{"compound": "MgAl2Se4", "space_group": "I-4", "method": "HSE06", "volume [Å³/atom]": 25.6}
{"compound": "In3Al2Sb3As2", "space_group": "Cm", "system": "under 2 GPa pressure", "method": "HSE06", "volume [Å³/atom]": 28.7}
{"compound": "Ag3Cu4", "space_group": "I4/mmm", "system": "-2% biaxial strain in the (001) plane", "method": "BLYP", "density of states within about 0.2 eV of the Fermi level [states/eV per atom]": 0.287}
{"compound": "Mg2ZrTiIr2Zn2", "space_group": "P-4m2", "method": "r2SCAN", "elastic constant C33 [GPa]": 182.8, "elastic constant C44 [GPa]": 76.95, "Poisson's ratio (Hill average)": 0.336, "longitudinal speed of sound in a polycrystal [km/s]": 4.808, "transverse speed of sound in a polycrystal [km/s]": 2.388, "elastic Debye temperature [K]": 316.9}
{"compound": "Y6ScInN8", "space_group": "P2/m", "system": "uniaxially strained by -1.6% along [100]", "method": "GW (G0W0 from PBEsol)", "theoretical smallest direct gap [eV]": 1.108}
{"compound": "LuCuSb2", "space_group": "P4/nmm", "method": "r2SCAN", "lattice constant a [Å]": 4.236, "lattice constant c [Å]": 9.798, "density [g/cm³]": 9.105, "mean distance to the nearest neighbour [Å]": 2.855}
{"compound": "ZrTaSnS6", "space_group": "Cm", "system": "+0.5% (001) biaxial strain", "method": "r2SCAN+D3(BJ)", "density of states within about 0.2 eV of the Fermi level [states/eV per atom]": 0.256, "energy relative to the unstrained cell [meV/atom]": 0.252, "mean in-plane stress, positive in tension [GPa]": 0.413}
{"compound": "SrHfO3", "space_group": "P4mm", "method": "PBEsol", "density [g/cm³]": 7.583, "lattice constant a [Å]": 4.094, "lattice constant c [Å]": 4.104, "shortest distance from Hf to another atom [Å]": 2.024, "experimental value": "SrHfO3 (perovskite): density = 7.74 g/cm³ (from unit-cell volume)"}
{"compound": "CO2", "space_group": "P2_1/c", "method": "r2SCAN", "remark": "without LO-TO splitting", "top optical phonon [cm-1]": 1336, "experimental value": "CO2 (alpha-CO2 (cubic), Pa-3): highest zone-centre phonon = 2344 cm⁻¹ (film, 65 K, infrared transmission spectroscopy)"}
{"compound": "Al7Sb5As2", "space_group": "R3m", "system": "+2% (0001) biaxial strain", "method": "PBEsol", "hole mass (harmonic mean over directions) [m_e]": 0.214, "energy relative to the unstrained cell [meV/atom]": 7.905, "mean in-plane stress, positive in tension [GPa]": 2.277}
{"compound": "Pt2In", "space_group": "P6_3/mmc", "method": "PBEsol", "density of states within about 0.2 eV of the Fermi level [states/eV per atom]": 0.299}
{"compound": "CrS", "space_group": "P6_3/mmc", "method": "HSEsol", "remark": "not the ground state", "density of states within about 0.2 eV of the Fermi level [states/eV per atom]": 0.263, "spin polarisation near the Fermi level [%]": 98.62, "largest spin moment on one atom [μB]": 3.772, "experimental value": "CrS (monoclinic, C2/c): ordered moment = 3.4 μB (for Cr, neutron diffraction)"}